DFT results

[DFT-HSE06] Mn2FeNi in Pmm2, no. 25, external pressure of 4 GPa: calculated E_gap = 0.00 eV
[TM] TiNbWAl in Cmm2, no. 35: calculated E_gap = 0.00 eV
[WC] AuCu5Sn2 in I4/mmm, no. 139: calculated E_gap = 0.00 eV
[DFT-r2SCAN] La6BiO12 in R-3, no. 148: calculated E_gap = 0.00 eV
[DSH] BaSi4O9 in C2, on the lattice of PbSi4O9: calculated E_gap = 8.58 eV
[WC] CuTi2As3 in P-4m2, no. 115: calculated E_gap = 0.00 eV
[DFT-HSE06] ordered Cd0.25Zn0.75Te in Pmm2, no. 25: calculated E_gap = 1.98 eV
[DFT-HSE06] Al3As2Sb in Cmc2_1, no. 36, constrained to the Ga3As2Sb lattice: calculated E_gap = 1.91 eV
[HSE06+D3(BJ)] ScSb3SeTe5 in Pm, no. 6: calculated E_gap = 0.74 eV
[DFT-r2SCAN] MgHfO3 in R-3: calculated E_gap = 5.62 eV
[DFT-r2SCAN] rock-salt HfN in Fm-3m, +5.4% shear strain between [110] and [001]: calculated E_gap = 0.00 eV [lab value: unstrained HfN (Fm-3m): band gap = 0 eV (a metal, no gap)]
[MS1] RuCu2 in Immm, on the lattice of AgCu2: calculated E_gap = 0.00 eV
[r2SCAN0] ZrTe2S6 in C2/m, no. 12: calculated E_gap = 2.13 eV
[M06-SX] GaBP2 in P3m1, no. 156, uniaxial [1-100] strain of +2%, laterally clamped: calculated E_gap = 1.03 eV
[GW (G0W0 from HSE06)] NaAlSbH in P6_3mc, no. 186, constrained to the NaAlAsH lattice: calculated E_gap = 2.08 eV
[DFT (LDA)] CdHgZn4S6 in P3m1, no. 156: calculated E_gap = 0.61 eV
[DFT-HSE06] LiCu2BiS4 in I-42m, no. 121, (001) in-plane biaxial strain of +1.5%, no out-of-plane cell relaxation (remark: doubtful): calculated E_gap = 0.26 eV
[DFT-r2SCAN] Eu2Ag2Al in Immm, no. 71: calculated E_gap = 0.00 eV
[r2SCAN+D3(BJ)] GaAl2PSb2 in P3m1, no. 156, +2.4% (0001) biaxial strain: calculated E_gap = 0.00 eV
[DFT-HSE06] Mg2ZnN2 in I4/mmm, no. 139, -2% axial strain in the [100] direction: calculated E_gap = 1.09 eV
[sX-LDA] LaRhP in P63/mmc: calculated E_gap = 0.00 eV [lab value: LaRhP (I41md): band gap = 0 eV (a metal, no gap)]
[HSEsol] TiV5Sb2 in P-4m2, no. 115: calculated E_gap = 0.00 eV
[r2SCAN+rVV10] Ga2AlB2Sb5 in R3m: calculated E_gap = 0.00 eV
[DFT-HSE06] Zr2InN in R-3m: calculated E_gap = 0.00 eV